A7 elemental antimony, (0001) plane strained biaxially by +2% by PBEsol (remark: without LO-TO splitting) → highest-frequency Γ mode without LO–TO splitting 130 1/cm; vs lab value: unstrained Sb (rhombohedral beta-antimony, R-3m): highest zone-centre phonon = 150.1 cm⁻¹ (Raman microscopy)
CuCo7 (space group P4/mmm) by PBEsol → average volume per atom 10.5 Å³/atom
Hf2WSiO8 (space group I-4m2) by PET-OMat-S (machine-learned potential) (remark: without LO-TO splitting) → highest-frequency Γ mode without LO–TO splitting 916 1/cm
SrPbHfTiO6 (space group I-4), (100) plane strained biaxially by -2% by PBEsol → calculated min. direct gap 2.656 eV